{"compound": "Ag₃Cu₃P₂S₈", "space_group": "P1, no. 1", "method": "r2SCAN", "r2SCAN band gap at 300 K [eV]": 1.29, "lab value": "Ag1.5Cu1.5PS4 (alloy, Pmn21): band gap = 2.37 eV (diffuse reflectance)"}